| Crystal | Space group | Theory | Result | observed |
|---|---|---|---|---|
| Mg3Ga4Se6S3 | P-3m1 | r²SCAN+rVV10 | CBM effective mass 0.18 mₑ | - |
| Ho2TcIn | Fm-3m | PBEsol, Reuss's bound at 300 K | PBEsol Reuss bulk modulus KR at room temperature 93.2 GPa | - |
| SiC (carborundum) | P6_3/mmc | r²SCAN+rVV10 | atomic volume 15 Å³ per atom | SiC (R3m): volume = 10.33 Å³/atom (diffraction) |
| LiBe2F5 | C2 | DFT-r2SCAN | E_f -3.4 eV atom⁻¹ | - |
| beta-caesium chloride | - | DFT-r2SCAN | magnetic moment per atom 0.0 μB/atom | - |
| UV2O8 (uranyl metavanadate) | C2/m | r²SCAN, of the electrons alone, at long wavelengths | optical anisotropy Δn 0.428; refractive index 2.535 | - |
| SrCuSi | P-6m2 | DFT-r2SCAN | magnetic moment per atom 0.0 μB/atom | - |
| AgTiO(AsO4) | P2_1/c | DFT-r2SCAN | magnetic moment per atom 0.0 μB/atom | - |
| Pb2OF2 | Ibam | r²SCAN+rVV10 | atomic volume 18 Å³ per atom | Pb2OF2 (P42/nmc): volume = 19.02 Å³/atom (diffraction) |
| Y6C2I7 | C2/m | r²SCAN+rVV10 | largest local moment 0.06 Bohr magnetons; net magnetization 0.02 T; abs(P(EF)) 4 % | - |
| Pb3GeS4 | P213 | r²SCAN+rVV10 | atomic volume 25 Å³ per atom | - |
| RbMoOCl5 | Imm2 | r²SCAN+rVV10 | atomic volume 29 Å³ per atom | - |
| Ta2NbN5 | Cmcm | DFT-r2SCAN | magnetic moment per atom 0.0 μB/atom | - |
| Rb2MgSiSe4 | Fddd | r²SCAN+rVV10 | ρ 3.52 g/cm^3; energy above the convex hull of competing phases 39 meV atom⁻¹; cohesive energy (E_coh) 3.58 eV atom⁻¹ | - |
| CaSn2N2 | P-3m1 | DFT-PBEsol | atomic volume 17 Å³ per atom | - |
| Y2Ni2I | P6_3/mmc | r²SCAN+rVV10 | atomic volume 23 Å³ per atom | - |
| LiMgNiSb | F-43m | DFT-r2SCAN | electrical resistivity due to phonon scattering at room temperature in the direction of highest conductivity, calculated with r²SCAN 33.12 uOhm cm; resistivity ratio of the least conductive to the most conductive direction at the r2SCAN level 1; Ziman resistivity ρe-ph at T = 77 K (r²SCAN) 5.70 uOhm cm; phonon-limited temperature coefficient of resistivity α (r2SCAN, 300 K) 0.36 % per K; Drude relaxation time at room temperature (r2SCAN) 41.5 fs; Drude plasma frequency calculated with r2SCAN 1.89 eV | - |
| BaThTe4 | P21 | r²SCAN+rVV10 | energy above the convex hull of competing phases -23 meV atom⁻¹; cohesive energy (E_coh) 4.59 eV atom⁻¹ | - |
| SbOI | C2/m | r²SCAN+rVV10 | calculated band gap Eg 2.1 eV | - |
| Pd2Cu2Zn3Sn | R-3m | r²SCAN+rVV10, from the optical spectrum | Drude plasma frequency 8.30 eV | - |
| CaGa2Te4 | I422 | DFT-HSE06 | calculated direct band gap 1.17 eV; calculated band gap including spin-orbit coupling 0.67 eV | - |
| ScCo2Si2 | I4/mmm | r²SCAN+rVV10 | highest Sc-45 NQR transition frequency 1.15 MHz | - |
| BiSnTe | P4/nmm | r²SCAN+rVV10 | atomic volume 32 Å³ per atom | - |
| BiTaS2 | P-6m2 | r²SCAN+rVV10 | ρ 8.77 g/cm^3; energy above the convex hull of competing phases 27 meV atom⁻¹; cohesive energy (E_coh) 5.18 eV atom⁻¹; DOS at EF 0.19 per eV per atom | - |